First-principles data

Ga2In2TeS3Se2 (P1)
functional: rev-vdW-DF2
calculated lowest direct bandgap: 1.044 eV

trigonal Pb2MgS2Se (P-3m1)
functional: DFT-HSE06
calculated lowest direct bandgap: 1.322 eV
hole effective mass mh* harmonically averaged over directions: 0.247 m_e

Ba2Ca2P2O (I4/mmm)
functional: AM05
calculated lowest direct bandgap: 0.448 eV

wurtzite GaP, (11-20)-plane biaxial strain: +1.5%
functional: sX-LDA
calculated lowest direct bandgap: 1.745 eV
experiment: GaP (P63mc): band gap = 2.19 eV (nanostructure, film, 10 K, photoluminescence excitation)